We ran r²SCAN on KAl$_{2}$Ge (space group P4/nmm, tetragonal) and found that its energy of formation is -0.14 eV/atom.
When lead diiodide (space group P6$_{3}$/mmc, hexagonal) (carriers: holes) is calculated with PBEsol, with the gap widened to HSE06's, the electronic permittivity with the gap widened to HSE06's is 5.4 and the static permittivity with the gap widened to HSE06's is 11.3.
When CaYAl2Si2 (space group P63/mmc) is calculated with a learned potential, which relaxed it where DFT didn't, the volume, as a learned potential alone relaxes it is 20.69 Å³ per atom, the formation energy, as a learned potential alone relaxes it is -0.497 eV per atom and the energy above rivals, as a learned potential alone relaxes it is 39 meV per atom.
When RbAsSe2 (space group Cc) is calculated with r2SCAN+rVV10, the volume is 33.4 Å³/atom. Experiment gives RbAsSe2 (C2/c) a volume of 32.94 Å³/atom (diffraction).
We ran r2SCAN+rVV10 on wurtzite gallium(III) antimonide (space group P6$_{3}$mc, hexagonal) and found that its density is 5.59 g/cm³, its energy above competing phases is 12 meV/atom and its cohesive energy is 3.11 eV/atom. Experimentally, GaSb (F-43m) has a cohesive energy of 139 kcal/mol (four-coordinate structure). Experimentally, GaSb (zincblende, F-43m) has a density of 5.614 g/cm³.
When Ba2Bi2O5 (space group P21/c) is calculated with r²SCAN, the net moment is 0.00 μB/atom.
We ran r²SCAN on TaO(AsO$_{4}$) (space group P2$_{1}$/c, monoclinic) and found that its energy of formation is -2.23 eV/atom.
When NaLi$_{4}$N (space group R$\bar{3}$m, rhombohedral) is calculated with r²SCAN, the volume is 18.0 Å³/atom.
We ran r2SCAN, from the Fermi surface on BaLaCd$_{2}$Ge$_{2}$ (space group P$\bar{3}$m1, trigonal) and found that its mean plasma frequency is 2.24 eV.
When tellurium(IV) iodide (space group I4/mmm, tetragonal) is calculated with HSE, the calculated band gap is 0.00 eV.
When W$_{2}$IrN (space group P$\bar{6}$m2, hexagonal) is calculated with r²SCAN, the density is 18.98 g/cm³, the energy above competing phases is 40 meV/atom, the cohesive energy is 7.31 eV/atom and the states at Fermi level is 0.45 per eV per atom.
We ran r2SCAN+rVV10 on Cs$_{2}$SiP$_{2}$ (space group Ibam, orthorhombic) and found that its energy of formation is -0.64 eV/atom.